Computed values

Pt5SnP [P4/mmm] by anisotropic Eliashberg theory in PBEsol → superconducting temperature by anisotropic Eliashberg theory 0.4 K
TiPd8 [I4/mmm] by r2SCAN → formation energy -0.4 eV/atom
CdI2-type silicon(IV) sulfide [P-3m1] by r2SCAN+rVV10 → magnetic moment 0.0 μB/atom
TiW2 [I4/mmm] by r2SCAN → magnetic moment 0.0 μB/atom
Cs3CuTiS4 [C2] by r2SCAN → formation energy -1.4 eV/atom
Y3CuC4 [Immm] by PBE → density 5.48 g/cm³, energy above competing phases 110 meV/atom, cohesive energy 6.14 eV/atom, states at Fermi level 0.34 per eV per atom
LaZnPO [P3m1] by r2SCAN → density 5.67 g/cm³, energy above competing phases 86 meV/atom, cohesive energy 4.91 eV/atom
Hg26Pb15Se11 [P4/mmm] by r2SCAN → formation energy -0.3 eV/atom
RbSbTe2 [R-3m] by r2SCAN+rVV10 (remark: without LO-TO splitting) → highest zone-center phonon 156 cm-1
Li2Ni2Si [I4_1/amd] by r2SCAN → magnetic moment 0.0 μB/atom
NbAs2S2 [R-3m] by r2SCAN+D3 → formation energy -0.7 eV/atom
PbIF [P4/nmm] by HSE06+D3 → computed least direct gap 2.48 eV, density 7.73 g/cm³
SrGeTeO6 [P312] by a calculation of effective masses (r2SCAN on HSE06's structure, without spin-orbit coupling) → mean hole mass 8.14 mₑ, density-of-states mass of the electrons 0.48 mₑ, electron mass in the lightest direction 0.43 mₑ, electron mass in the heaviest direction 0.65 mₑ, electrons' distance to the next band at their edge 2.92 eV, density-of-states mass of the holes 19.17 mₑ
LiPdH [I4_122] by r2SCAN → volume 11 Å³/atom
Na3SCl [P6_3mc] by HSE06 → computed least direct gap 3.48 eV
YAl2Si2 [P-3m1] by r2SCAN+rVV10 → volume 20 Å³/atom [experiment: volume 20.06 Å³/atom (diffraction)]
CaMgAsH [P3m1] by r2SCAN → static dielectric constant 17
K2PbSnO3 [R3m] by PBE with spin-orbit coupling → spin splitting at the valence edge in PBE 32 meV, Rashba coefficient of the valence edge in PBE 0.76 eV Å, share of the valence edge's spins on one axis in PBE 50 %, spin splitting at the conduction edge in PBE 21 meV, Rashba coefficient of the conduction edge in PBE 0.59 eV Å
Na2SnOTe [Immm], gap: own, wavelength: 589, thickness: 500 by r2SCAN with independent particles and r2SCAN's gap, at long wavelengths → long-wave refractive index by independent particles 3.34, long-wave birefringence by independent particles 2.346
LaRuSi3 [I4mm] by r2SCAN → volume 18 Å³/atom
corundum-type Mg4Nb2O9 by HSE06 → formation energy -2.8 eV/atom [experiment: formation enthalpy -4424 kJ/mol, or -3.057 eV/atom (powder, DSC heat of reaction of MgO with Nb2O5)]
Th3SnN [Pm-3m] by r2SCAN → density 11.06 g/cm³, energy above competing phases 95 meV/atom, cohesive energy 6.07 eV/atom, states at Fermi level 0.99 per eV per atom
Lu2InC [P63/mmc] by r2SCAN → width of the hyperbolic range of photon energy 0.38 eV, chroma C* 11, lightness L* 76, redness a* 0.00, yellowness b* 11, least plasma energy over polarisations 0.60 eV
PrRh2IrB2 [Cccm] by r2SCAN+rVV10, from the Fermi surface → mean plasma frequency 4.57 eV
Sc2Mg3Cd3 [P-4m2] by PBEsol → phonon-limited resistivity at 300 K along the best direction 12.11 μΩ cm, ratio of the highest to the lowest resistivity by direction 1.18, phonon-limited resistivity at 77 K by Ziman's formula 2.30 μΩ cm, rise of the phonon-limited resistivity with temperature at 300 K 0.358 % per K, Drude lifetime of the electrons at 300 K 20.1 fs, plasma energy in PBEsol 4.26 eV
Ca2MgTl3 [P4/mmm], wavelength: 300, thickness: 10 by PBEsol → chroma C* 16, share of sunlight that a flat surface absorbs 24 %, share of daylight that a film 10 nm thick passes 41 %, width of the hyperbolic range of photon energy 0.00 eV
YTaC2 [R-3m] by r2SCAN → magnetic moment 0.0 μB/atom
Ge4Ir2S5 [Cmc2_1] by HSE06 → computed band gap 2.3 eV
Ca2Pd2Cd [Immm] by r2SCAN+rVV10 → density 6.04 g/cm³, energy above competing phases -23 meV/atom, cohesive energy 3.58 eV/atom, states at Fermi level 0.40 per eV per atom
KNaB2O4 [R-3] by HSE06 → computed least direct gap 5.92 eV
Y2Se [P-3m1] by r2SCAN, from the optical spectrum → plasma energy of the free electrons 1.62 eV
Th3Sb2Te [P4/mmm] by r2SCAN → formation energy -1.1 eV/atom